Simulation summary

r²SCAN run on Ca5Mg4Ga (No. 123) finished: volume = 30 Å3/atom
r²SCAN run on Y2Ir3Cu (R-3m) finished: volume = 17 Å3/atom
r²SCAN run on Sr2Ni4ZnGe3 (No. 115) finished: volume = 17 Å3/atom
r²SCAN run on La6CuAg5 (No. 65) finished: volume = 27 Å3/atom
r²SCAN run on ordered In0.5Ga0.5S (No. 140) finished: volume = 23 Å3/atom
r2SCAN+U+rVV10 run on FeBrCl2 (No. 74) finished: volume = 26 Å3/atom
r²SCAN run on Fr2TaPo3O12 (No. 166) finished: volume = 17 Å3/atom
r²SCAN run on Sr2ScTiO6 (No. 12) finished: volume = 13 Å3/atom
r²SCAN run on rhombohedral CuTi2S4 finished: volume = 18 Å3/atom; vs experiment: volume 17.72 Å³/atom (293 K, diffraction)
r²SCAN run on LaIr6Ge6 (No. 191) finished: volume = 16 Å3/atom
r²SCAN run on Cu3AuIn (No. 74) finished: volume = 15 Å3/atom
r2SCAN+rVV10 run on Cd3(C4O4)2(OH)2 (No. 12) finished: volume = 12 Å3/atom; vs experiment: volume 11.71 Å³/atom (291 K, diffraction)
r²SCAN run on Sr2NiPd4Ge3 (No. 115) finished: volume = 19 Å3/atom
r2SCAN+rVV10 run on CsLiIn2Br8 (No. 155) finished: volume = 34 Å3/atom
r2SCAN+U+rVV10 run on CuMn2Br6 (Ibam) finished: volume = 30 Å3/atom
r²SCAN run on Ca2InSnN (No. 123) finished: volume = 22 Å3/atom